Calculated properties

Q: What does hybrid DFT (HSE06) give for H₂CdO₂ (P-3m1, #164)?
A: The calculated band gap is 3.31 eV.
When H2CdO2 (P-3m1) is measured, the band gap is 4.45 eV (nanostructure, 40 nm, optical absorption).